Sc3RuCoAl2Ga2 (Pm) by DFT-r2SCAN → density 5.452 g/cm³, mean distance to the nearest neighbour 2.601 Å, lattice constant a 7.251 Å, lattice constant b 3.236 Å, lattice constant c 7.275 Å, β of the conventional cell 119.4 °
kesterite Cu2ZnGeS4 (I-4), Bi substituting for Ge, 1 in 4 by DFT-PBEsol → calculated widest gap near the Fermi level 0.390 eV, calculated gap between filled and empty levels 0.000 eV [experiment: undoped Cu2ZnGeS4 (I-4): band gap = 2.07 eV (300 K, optical transmission)]
B2 IrAl (Pm-3m), Li substituting for Ir, 1 in 16 by AM05 (remark: doubtful: it includes the strain energy of another functional's geometry) → substitution energy 0.86 eV
(1 1 0)-oriented Zn₃FeSc₄ surface (P4/mmm), 9.1 Å thick by DFT-r2SCAN (remark: doubtful) → work function 3.69 eV